[N12] B3PAsSb (P3m1), at 4 gigapascals: volume = 13.7 A^3/atom
[MACE-MPA-0 (machine-learned potential)] ScAlN2 (R-3m): volume = 10.0 A^3/atom
[MS2] rock-salt TaC (Fm-3m): volume = 11.0 A^3/atom [experiment: volume 11.04 Å³/atom (diffraction)]
[OFR2] Na3OI (Pm-3m): volume = 19.9 A^3/atom
[HSE12] GeTiO4 (Cc), (100) biaxial strain, ε = +2%: volume = 22.2 A^3/atom
[MACE-MPA-0 (machine-learned potential)] LaNiRuGe2 (I-4m2): volume = 18.3 A^3/atom
[PET-OMat-S (machine-learned potential)] Ta2VC (P63/mmc): volume = 14.3 A^3/atom
[PET-OMAD-S (machine-learned potential)] Ag8B3C (Pm-3m): volume = 14.1 A^3/atom
[r2SCAN+SOC] B2 RuAl, uniaxial strain ∥ [001]: -2.4%: volume = 13.1 A^3/atom [experiment: unstrained RuAl (Pm-3m): volume 13.39 Å³/atom (diffraction)]
[MACE-MPA-0 (machine-learned potential)] NiSnGe (F-43m): volume = 18.4 A^3/atom
[GGA-PBEsol] FrInS2 (C2/c): volume = 34.8 A^3/atom
[r²SCAN] BaAlGaSe4 (Ama2), uniaxial strain ∥ [001]: -3%: volume = 28.9 A^3/atom
[r²SCAN] OsGaTl (I4mm): volume = 17.9 A^3/atom
[HISS] BaSrMgSb2 (Cmc21): volume = 35.9 A^3/atom
[r²SCAN] HfZr2SiC4 (P3m1): volume = 14.8 A^3/atom
[OFR2] Fe2AlB2 MAB phase: volume = 9.0 A^3/atom [experiment: volume 9.28 Å³/atom (diffraction)]
[GGA-PBEsol] In2Ga4AlAsSb6 (Cm): volume = 29.3 A^3/atom
[PBEsol+D3(BJ)] KHI2 (I4/mcm), +1.5% biaxial strain in the (001) plane: volume = 31.0 A^3/atom
[GGA-PBEsol] Al3NAs2 (I-4m2), -1.5% uniaxial strain along [110]: volume = 17.6 A^3/atom
[r2SCAN+D3(BJ)] BaTiSe3 (P4mm): volume = 25.6 A^3/atom
[r2SCAN-L] HfTa2WC4 (Pmm2): volume = 11.3 A^3/atom
[r²SCAN] TaW3N4 (Amm2): volume = 10.3 A^3/atom
[r²SCAN] NiCu3Ag2 (P-3m1): volume = 13.4 A^3/atom
[OFR2] Hf2Zr3N4 (P-3m1): volume = 13.0 A^3/atom
[HSE06+D3(BJ)] Sn2S3Te (Pm): volume = 24.4 A^3/atom
[MACE-MPA-0 (machine-learned potential)] TiNb2Mo3 (Cmmm): volume = 16.7 A^3/atom
[r2SCAN-L] BaAg2Ge2 (I4/mmm): volume = 23.2 A^3/atom [experiment: volume 22.42 Å³/atom (diffraction)]
[PET-OMAD-S (machine-learned potential)] BaSrAuBi (F-43m): volume = 32.5 A^3/atom
[r²SCAN] wolframite-type InVO4: volume = 11.0 A^3/atom [experiment: InVO4 (Cmcm): volume 13.53 Å³/atom (diffraction)]
[LAK] chalcopyrite AgGaSe2 (I-42d), at 1.5 GPa: volume = 25.7 A^3/atom [experiment: AgGaSe2 (I-42d) at ambient pressure: volume 24.42 Å³/atom (diffraction)]
[AM05+SOC] half-Heusler MgCuSn: volume = 19.5 A^3/atom [experiment: volume 20.09 Å³/atom (diffraction)]
[optB88-vdW] ScGa2AlN4 (P-4m2): volume = 12.1 A^3/atom